According to LAK, Y2PbZrO6 (space group R32, No. 155) has a calculated min. direct gap of 2.399 eV.

According to PBEsol, an ultrathin sheet of ZrS2 (in-plane uniaxial ε = +1.2%, ⊥ shortest lattice translation) has a calculated min. direct gap of 1.538 eV.

According to r2SCAN, CsPbI3 (space group Pm-3m, No. 221) (in the CsPbBr3 lattice) has a calculated min. direct gap of 0.840 eV.

At the PBEsol level, KScTi2O6 (space group I-42m, No. 121) shows a calculated min. direct gap of 2.062 eV.

At the GLLB-SC level, a sheet of In2GaSb3Te9 shows a calculated min. direct gap of 0.578 eV.

According to HSE06@PBE, ordered NaCl0.5Br0.5 (space group R-3m, No. 166) has a calculated min. direct gap of 5.689 eV.

At the HSE06@PBE level, MgCd2S3 (space group Pmn21, No. 31) shows a calculated min. direct gap of 2.525 eV.

According to PBE, P2-type NaCoO2 has a calculated min. direct gap of 0.921 eV.

Experimentally, Ga1.5Al0.5O3 (alloy, monoclinic beta, C2/m) has a band gap of 5.15 eV (film, XPS energy loss onset). According to WC, ordered Ga1.5Al0.5O3 (space group Cm, No. 8) (+1.5% [100]/[010] shear strain) has a calculated min. direct gap of 2.407 eV.

Experimentally, Mo0.25W0.75S2 (alloy, P63/mmc) has an optical gap of 1.9 eV (1 layer, reflectance contrast at room temperature). According to vdW-DF-cx, W3MoS8 (space group Imm2) (+4.5% shear strain between [001] and [010]) has a calculated min. direct gap of 1.586 eV.

At the optB88-vdW level, PbCdTe2 (space group R3m, No. 160) shows a calculated min. direct gap of 0.812 eV.

According to PBEsol, Si3GeSn2 (space group Imm2, No. 44) (remark: doubtful: the gap is so narrow that the bands may be crossed or inverted) has a calculated min. direct gap of 0.153 eV.

At the revPBE level, KLaHf2S6 (space group P4/mmm) shows a calculated min. direct gap of 1.004 eV.

According to optB88-vdW, GaB3N2As2 (space group Pmm2, No. 25) (pressurized to 4 GPa) has a calculated min. direct gap of 0.715 eV.

In experiments on Si3N4 (P31c), the optical gap is 5.6 eV (powder, diffuse reflectance edge). According to PBE, alpha-Si3N4 (space group P31c) has a calculated min. direct gap of 4.810 eV.

At the HSE06@PBE level, Sr2ZrSnO6 (space group I4/m, No. 87) (+0.75% equibiaxial strain in (001)) shows a calculated min. direct gap of 5.975 eV.

In the lab, unstrained MgSiO3 (enstatite, Pbca) shows a band gap of 8.8 eV (300 K, normal-incidence specular reflectance). At the PBEsol0 level, high-temperature clinoenstatite (MgSiO3) (space group C2/c, No. 15) ([001] axis strained uniaxially by +1%) shows a calculated min. direct gap of 7.035 eV.

Measurements on Cr2O3 (corundum, R-3c) find a smallest direct gap of 3.2 eV (film, 300 K, UV-Vis-IR absorption). At the PBEsol level, Cr2O3 (space group R-3c) (+1% biaxial strain in the (10-10) plane) shows a calculated min. direct gap of 1.412 eV.

As measured, MgGeN2 (Pna21) has a band gap of 4.28 eV (film, optical transmittance). According to LDA, MgGeN2 (space group P3m1, No. 156) (+6.75% [1-100]/[0001] shear strain) has a calculated min. direct gap of 0.197 eV.

According to PBE+D3(BJ), ordered In0.75Ga0.25Te (space group P3m1, No. 156) (remark: doubtful: the gap is so narrow that the bands may be crossed or inverted) has a calculated min. direct gap of 0.057 eV.

According to GW (G₀W₀@PBEsol), ordered CdS0.5Se0.5 (space group P3m1, No. 156) has a calculated min. direct gap of 1.448 eV.

According to GW (G₀W₀@PBE), LiC (space group Immm, No. 71) (+4.5% equibiaxial strain in (001)) has a calculated min. direct gap of 6.016 eV.

When AlSb (F-43m) is measured, the smallest direct gap is 2.3 eV. At the HSE06@PBE level, AlSb (space group F-43m) shows a calculated min. direct gap of 2.249 eV.

Experiment gives unstrained Na2La2Ti3O10 (I4/mmm) a band gap of 3.5 eV (powder). At the PBEsol level, Na2La2Ti3O10 (space group I4/mmm, No. 139) (+4.5% equibiaxial strain in (001)) shows a calculated min. direct gap of 2.013 eV.